Computed values

PBEsol gives KTlTeSe4 (space group No. 8) (remark: doubtful) a static εr of 30.
r2SCAN+rVV10 gives Sn3Te2I2 (space group No. 12) a softest optical mode frequency at q = 0 (negative if unstable) of 34.17 cm-1.
r²SCAN gives TaRh2 (space group No. 65) ((001)-plane biaxial strain: +1.6%, cell clamped out of plane) (remark: without LO-TO splitting) a maximum zone-center phonon frequency (no LO-TO splitting) of 222 cm-1.
PBEsol predicts that Ba2AsTaO6 (space group No. 225) has a direction-averaged optical dielectric constant of 6.184, a static refractive index n(0) averaged over directions of 2.487 and a refractive index difference ne − no of 0.000.
LDA (VWN) predicts that SnBi4O7 (space group P-3m1) has an electronic density of states near the Fermi level (within about 0.4 eV) of 0.123 states/eV per atom.
vdW-DF-cx gives AlBNP (space group P3m1) a theoretical band gap Eg of 1.3 eV.
HSE03 gives W2CSi (space group No. 44) a theoretical band gap Eg of 0.0 eV.
PET-OMat-S+D3(BJ) (machine-learned potential) gives Be3Zn5S5Se3 (space group No. 156) (remark: without LO-TO splitting) a maximum zone-center phonon frequency (no LO-TO splitting) of 625 cm-1.
r2SCAN+rVV10 gives OsPdAs (space group No. 216) a formation enthalpy of 0.1 eV per atom.
In the lab, WS2 (P63/mmc) shows a band gap of 1.4 eV (layered van der Waals crystal, 300 K, ionic liquid-gated ambipolar transistor transfer curves). HSE06+D3(BJ) gives 2H-WS2 a theoretical band gap Eg of 1.6 eV.
MVS predicts that NbRhSi (space group No. 216) has an electron effective mass of 0.21 m0.
PBEsol+DMFT gives Co2Si2Ge (space group No. 164) a long-time d-shell moment in the paramagnet (maximum over sites) of 0.053 Bohr magnetons, a largest unscreened (instantaneous) d-shell local moment of 1.305 Bohr magnetons and a quasiparticle mass renormalisation of 1.195.